Computed values

Compound, Space group, Functional, Average volume per atom [Å^3/atom], experimental value
rock-salt scandium monosulfide, Fm3̄m, r²SCAN, 17.8, volume = 17.23 Å³/atom (diffraction)